Computed values

MoSi2-type Au₂Al, +1% biaxial strain in the (001) plane; hybrid DFT (HSE06) (remark: without LO-TO splitting); top optical phonon: 182 cm⁻¹
copper indium gallium oxide (Cu₃In₂GaO₆) [C2/m]; PET-OMat-S (machine-learned potential) (remark: without LO-TO splitting); top optical phonon: 647 cm⁻¹
zirconium titanium tin carbide (ZrTiSn₂C₄) [P3m1]; PET-OMat-S (machine-learned potential) (remark: without LO-TO splitting); top optical phonon: 680 cm⁻¹
In2GaAl3As6 [P-4m2]; DFT (r2SCAN) (remark: without LO-TO splitting); top optical phonon: 377 cm⁻¹
MgZn3STe3 [Amm2]; PET-OMat-S (machine-learned potential) (remark: without LO-TO splitting); top optical phonon: 293 cm⁻¹
barium lead oxide (BaPb₃O₄) [I4mm], +0.75% uniaxial strain along [100]; DFT (r2SCAN) (remark: without LO-TO splitting); top optical phonon: 463 cm⁻¹
CuBS2 [I-42d], +2% biaxial strain in the (110) plane; DFT (r2SCAN) (remark: without LO-TO splitting); top optical phonon: 642 cm⁻¹
barium strontium oxide (Ba₃Sr₄O₇) [Immm], -3.6% uniaxial strain along [001]; DFT (PBEsol) (remark: without LO-TO splitting); top optical phonon: 440 cm⁻¹
intermetallic BaInAl [I4/mmm]; PET-OMAD-S (machine-learned potential) (remark: without LO-TO splitting); top optical phonon: 203 cm⁻¹
Ga₅P₂As₃ [I4̄m2]; DFT (PBEsol) (remark: without LO-TO splitting); top optical phonon: 356 cm⁻¹
half-Heusler HfRhSb; DFT (PBEsol) (remark: without LO-TO splitting); top optical phonon: 205 cm⁻¹
chalcopyrite silver indium selenide [I4̄2d], -4.5% uniaxial strain along [110]; PET-OMAD-S (machine-learned potential) (remark: without LO-TO splitting); top optical phonon: 206 cm⁻¹ [experiment: unstrained AgInSe2 (I-42d): highest zone-centre phonon = 219 cm⁻¹ (single crystal, polarised far-infrared reflectivity at room temperature)]